First-principles data

PBE gives As<sub>2</sub>Ga<sub>6</sub>PSb<sub>3</sub> (Pm) (+1.5% uniaxial strain along [001], other dimensions held) an energy relative to the unstrained cell of 1.715 meV/atom and a uniaxial stress, positive in tension of 1.533 GPa.
GLLB-SC predicts that Pb<sub>2</sub>SeTe (P4mm) (+1% uniaxial strain along [001], other dimensions held) has a calculated smallest direct gap of 1.157 eV. Experiment gives unstrained PbSe0.5Te0.5 (alloy, Fm-3m) a band gap of 0.3 eV (300 K, optical gap).
LDA gives Cu<sub>2</sub>LuSi<sub>2</sub> (I4/mmm) (on the lattice of CaCu2Si2) a density of states within about 0.2 eV of the Fermi level of 0.242 states/eV per atom.
PBE+U predicts that Co2Te3O8 (C2/c) has a magnetic moment of 0.00 μB per atom.